Task: estimate the PBEsol result for tetragonal RbBe4As3 [#123].
Answer: ρ_calc 4.080 g/cc, mean nearest-neighbour distance 2.424 Å, unit cell dimension a 3.760 Å, unit-cell parameter c 9.970 Å and mean distance between the rubidium site and the 20 closest atoms 3.752 Å

Q: What does r2SCAN give for trigonal Zn3Cd3SSe5 [#156]?
A: The ρ_calc is 5.278 g/cc, the mean nearest-neighbour distance is 2.502 Å, the unit cell dimension a is 4.119 Å, the unit-cell parameter c is 20.57 Å and the mean distance between the zinc site and the 4 closest atoms is 2.470 Å.

Task: estimate the PBEsol result for BeHg3SeTe3 [Amm2].
Answer: ρ_calc 7.485 g/cc, mean nearest-neighbour distance 2.559 Å, unit cell dimension a 4.365 Å, b 8.755 Å, unit-cell parameter c 12.45 Å and mean distance between the mercury site and the 4 closest atoms 2.752 Å

Experiment gives KSnAs (P63mc) a = 4.102, c = 12.816 Å (diffraction).
Q: What does r2SCAN give for KSnAs [P63mc]?
A: The ρ_calc is 4.066 g/cc, the mean nearest-neighbour distance is 2.921 Å, the unit cell dimension a is 4.142 Å, the unit-cell parameter c is 12.80 Å and the mean distance between the arsenic site and the 3 closest atoms is 2.730 Å.

Task: estimate the PBEsol result for hexagonal NbMnGaC [#187].
Answer: ρ_calc 7.667 g/cc, mean nearest-neighbour distance 2.187 Å, unit cell dimension a 3.022 Å, unit-cell parameter c 12.58 Å and mean distance between the niobium site and the 3 closest atoms 2.189 Å

Task: estimate the HSE06+D3 result for orthorhombic C10H4F2O2Te [#62].
Answer: ρ_calc 2.241 g/cc, mean nearest-neighbour distance 1.274 Å, unit cell dimension a 20.28 Å, b 11.30 Å, unit-cell parameter c 4.159 Å and mean distance between the tellurium site and the 2 closest atoms 2.042 Å

Q: What does r2SCAN give for trigonal HfAlNbN3 [#164] (ordering with P-3m1 symmetry, 33% of pairs unlike)?
A: The ρ_calc is 9.124 g/cc, the mean nearest-neighbour distance is 2.129 Å, the unit cell dimension a is 3.037 Å and the unit-cell parameter c is 15.51 Å.

In experiments on Cu3NbTe4 (P-43m), a = 5.922 Å (powder, X-ray diffraction).
Q: What does r2SCAN give for sulvanite-type Cu3NbTe4 [#215]?
A: The ρ_calc is 6.111 g/cc, the mean nearest-neighbour distance is 2.588 Å, the unit cell dimension a is 5.998 Å and the mean distance between the niobium site and the 4 closest atoms is 2.655 Å.

Q: What does PBEsol give for orthorhombic SmYCo [#71] (remark: doubtful)?
A: The ρ_calc is 6.767 g/cc, the mean nearest-neighbour distance is 2.604 Å, the unit cell dimension a is 3.674 Å, the b is 6.822 Å, the unit-cell parameter c is 11.68 Å and the mean distance between the samarium site and the 2 closest atoms is 2.709 Å.

Task: estimate the r2SCAN result for tetragonal Ni2CuSb [#123].
Answer: ρ_calc 9.599 g/cc, mean nearest-neighbour distance 2.621 Å, unit cell dimension a 3.818 Å, unit-cell parameter c 3.593 Å and mean distance between the antimony site and the 12 closest atoms 2.647 Å

Task: estimate the r2SCAN result for hexagonal CdIn2HfO6 [#187].
Answer: ρ_calc 7.390 g/cc, mean nearest-neighbour distance 2.071 Å, unit cell dimension a 3.540 Å, unit-cell parameter c 12.77 Å and mean distance between the indium site and the 6 closest atoms 2.280 Å

Task: estimate the PBEsol result for tetragonal LuZrBi [#129].
Answer: ρ_calc 10.59 g/cc, mean nearest-neighbour distance 3.068 Å, unit cell dimension a 4.293 Å, unit-cell parameter c 8.083 Å and mean distance between the lutetium site and the 5 closest atoms 3.087 Å

Task: estimate the PBEsol result for rhombohedral CsCdP3O6 [#146].
Answer: ρ_calc 3.790 g/cc, mean nearest-neighbour distance 1.769 Å, unit cell dimension a 9.388 Å, unit-cell parameter c 7.477 Å and mean distance between the phosphorus site and the 2 closest atoms 1.589 Å

Task: estimate the r2SCAN result for WCo3Si4 [R3].
Answer: ρ_calc 8.303 g/cc, mean nearest-neighbour distance 2.310 Å, unit cell dimension a 6.398 Å, unit-cell parameter c 8.004 Å and mean distance between the tungsten site and the 13 closest atoms 2.635 Å

Q: What does PBEsol give for Cd2STe [R3m]?
A: The ρ_calc is 5.449 g/cc, the mean nearest-neighbour distance is 2.599 Å, the unit cell dimension a is 4.352 Å, the unit-cell parameter c is 21.43 Å and the mean distance between the cadmium site and the 4 closest atoms is 2.676 Å.

Q: What does PBEsol give for orthorhombic LaBi2 [#65]?
A: The ρ_calc is 9.977 g/cc, the mean nearest-neighbour distance is 3.328 Å, the unit cell dimension a is 4.703 Å, the b is 16.85 Å, the unit-cell parameter c is 4.678 Å and the d_min(Bi–any atom) is 3.293 Å.

Task: estimate the r2SCAN result for tetragonal PbZn4S5 [#139].
Answer: ρ_calc 5.602 g/cc, mean nearest-neighbour distance 2.456 Å, unit cell dimension a 3.817 Å, unit-cell parameter c 25.60 Å and mean distance between the zinc site and the 6 closest atoms 2.631 Å

Task: estimate the r2SCAN result for orthorhombic HfIrSn [#62].
Answer: ρ_calc 14.02 g/cc, mean nearest-neighbour distance 2.717 Å, unit cell dimension a 6.901 Å, b 4.251 Å, unit-cell parameter c 7.901 Å and d_min(Ir–any atom) 2.685 Å

Q: What does r2SCAN+D3(BJ) give for PBr2 [P-1]?
A: The ρ_calc is 3.407 g/cc, the mean nearest-neighbour distance is 2.241 Å, the unit cell dimension a is 4.372 Å, the b is 6.749 Å, the unit-cell parameter c is 6.774 Å and the average distance from the Br site to its first coordination shell is 2.241 Å.

Q: What does r2SCAN give for VFe [Imma] (remark: doubtful)?
A: The ρ_calc is 7.153 g/cc, the mean nearest-neighbour distance is 2.516 Å, the unit cell dimension a is 2.930 Å, the b is 4.090 Å, the unit-cell parameter c is 8.274 Å and the mean distance between the iron site and the 8 closest atoms is 2.521 Å.

Q: What does r2SCAN give for monoclinic Sc2Ge2Te7 [#12]?
A: The ρ_calc is 4.860 g/cc, the mean nearest-neighbour distance is 2.670 Å, the unit cell dimension a is 9.717 Å, the b is 12.00 Å, the unit-cell parameter c is 6.757 Å and the lattice angle β of the conventional cell is 101.9 °.

Q: What does PBEsol give for monoclinic Cu8Sn3 [#12]?
A: The ρ_calc is 9.186 g/cc, the mean nearest-neighbour distance is 2.647 Å, the unit cell dimension a is 8.464 Å, the b is 3.772 Å, the unit-cell parameter c is 10.05 Å and the lattice angle β of the conventional cell is 103.0 °.

Q: What does r2SCAN give for Ir2Pb [Pnma]?
A: The ρ_calc is 19.00 g/cc, the mean nearest-neighbour distance is 2.711 Å, the unit cell dimension a is 6.051 Å, the b is 4.146 Å, the unit-cell parameter c is 8.245 Å and the mean distance between the lead site and the 12 closest atoms is 2.934 Å.

Q: What does HSE06 give for NaAs3O4Br2 [Amm2]?
A: The ρ_calc is 4.916 g/cc, the mean nearest-neighbour distance is 2.226 Å, the unit cell dimension a is 5.075 Å, the b is 5.094 Å, the unit-cell parameter c is 12.32 Å and the mean distance between the arsenic site and the 4 closest atoms is 1.993 Å.

Q: What does r2SCAN+rVV10 give for HfZrS3Te [P3m1]?
A: The ρ_calc is 5.516 g/cc, the mean nearest-neighbour distance is 2.608 Å, the unit cell dimension a is 3.719 Å, the unit-cell parameter c is 12.41 Å and the mean distance between the zirconium site and the 3 closest atoms is 2.534 Å.

Q: What does r2SCAN give for HfNiPb [Pnma]?
A: The ρ_calc is 13.12 g/cc, the mean nearest-neighbour distance is 2.644 Å, the unit cell dimension a is 6.753 Å, the b is 4.022 Å, the unit-cell parameter c is 8.284 Å and the mean distance between the nickel site and the 9 closest atoms is 2.816 Å.

Experiment gives CuAg (amorphous) a density of 9.75 g/cm³ (metallic glass).
Task: estimate the PBEsol result for monoclinic CuAg [#11].
Answer: ρ_calc 10.12 g/cc, mean nearest-neighbour distance 2.632 Å, unit cell dimension a 2.732 Å, b 4.432 Å, unit-cell parameter c 4.646 Å and lattice angle β of the conventional cell 91.06 °

Q: What does HSE06+D3 give for orthorhombic C2N2O [#64]?
A: The ρ_calc is 1.260 g/cc, the mean nearest-neighbour distance is 1.182 Å, the unit cell dimension a is 8.187 Å, the b is 6.905 Å and the mean distance between the oxygen site and the 2 closest atoms is 1.305 Å.

Task: estimate the r2SCAN result for rhombohedral ScNiO3 [#161].
Answer: ρ_calc 4.963 g/cc, mean nearest-neighbour distance 1.966 Å, unit cell dimension a 5.120 Å, unit-cell parameter c 13.41 Å and mean distance between the scandium site and the 6 closest atoms 2.124 Å

Task: estimate the r2SCAN result for hexagonal LiK2F6 [#189].
Answer: ρ_calc 2.671 g/cc, mean nearest-neighbour distance 2.197 Å, unit cell dimension a 6.507 Å, unit-cell parameter c 3.377 Å and mean distance between the potassium site and the 6 closest atoms 2.691 Å

Q: What does r2SCAN give for orthorhombic Ba6HfSn3O14 [#38]?
A: The ρ_calc is 7.048 g/cc, the mean nearest-neighbour distance is 2.237 Å, the unit cell dimension a is 5.871 Å, the b is 5.871 Å, the unit-cell parameter c is 21.64 Å and the mean distance between the tin site and the 6 closest atoms is 2.076 Å.

Task: estimate the r2SCAN+rVV10 result for CSe2 [P42/mnm] (at 4 GPa, started as P41212).
Answer: ρ_calc 4.014 g/cc, mean nearest-neighbour distance 1.686 Å and d_min(C–any atom) 1.686 Å